In2Ga4Te3SSe2 in No. 8 by r2SCAN+D3(BJ) → E_f -0.52 eV/atom
YRu2GeSi in No. 107, +2% biaxial strain in the (001) plane by DFT (r2SCAN) (remark: doubtful: the average over energy may be far from the value at the Fermi level itself, and can even change the other way) → density of states within about 0.2 eV of the Fermi energy 0.431 states/eV per atom
ordered Cd0.5Zn0.5S0.25Te0.75 in No. 25 by DFT (PBEsol) → transverse acoustic velocity vT in polycrystalline form 1.836 km/s, Debye temperature (elastic) 200.8 K
ordered Zr0.5Ti0.5NbN2 in No. 25 by MACE-MPA-0 (machine-learned potential) (remark: without LO-TO splitting) → highest-frequency Γ mode without LO–TO splitting 646 cm⁻¹
D022 VPd3, +2% biaxial strain in the (001) plane by LDA (VWN) → density of states within about 0.2 eV of the Fermi energy 0.903 states/eV per atom, ⟨vF⟩ 2.688 10⁵ m/s, spin polarisation in the vicinity of the Fermi level 14.44 %, largest single-site spin moment (m_max) 0.222 Bohr magnetons
MnHgSeTe in No. 156 by DFT-LDA (remark: not the ground state) → total magnetic moment per atom 1.23 Bohr magnetons per atom
RbCuTe in No. 187 by TASK → effective mass of electrons 0.15 m0
Hf3Ru2Pt in No. 123 by hybrid DFT (HSE06) → K0 200 GPa
1T-platinum(IV) sulfide by GFN1-xTB (tight binding) (remark: doubtful: it relaxed to a cell whose proportions differ from the given one's by over 8%) → V/N 16.2 Å³ per atom; vs experiment: volume 18.26 Å³/atom (diffraction)
ordered Hg0.5Zn0.5S0.5Se0.5 in No. 186 by DFT-LDA → V/N 23.5 Å³ per atom
MgCd3Te4 in Pmm2, +3.6% shear strain between [001] and [010] by DFT (r2SCAN) → lowest Γ-point phonon frequency excluding acoustic modes (imaginary reported as negative) 33.83 cm⁻¹
La2PtAl3 in No. 166, at 2 GPa by HSEsol → lowest Γ-point phonon frequency excluding acoustic modes (imaginary reported as negative) 89.61 cm⁻¹
Sc2NiAs in No. 38 by DFT (r2SCAN) → a 3.836 Å, b 3.705 Å, lattice constant c 9.938 Å, crystal density 5.256 g/cm^3, ⟨dNN⟩ 2.596 Å
BaHfP2O8 in P-3m1, -1.5% biaxial strain in the (0001) plane by revPBE0 → calculated Eg 7.16 eV
V3MoSi2 in No. 65 by hybrid DFT (HSE06) → density of states within about 0.2 eV of the Fermi energy 0.534 states/eV per atom
La6Al3Ga2Ge in C2 by SCAN → calculated Eg 0.00 eV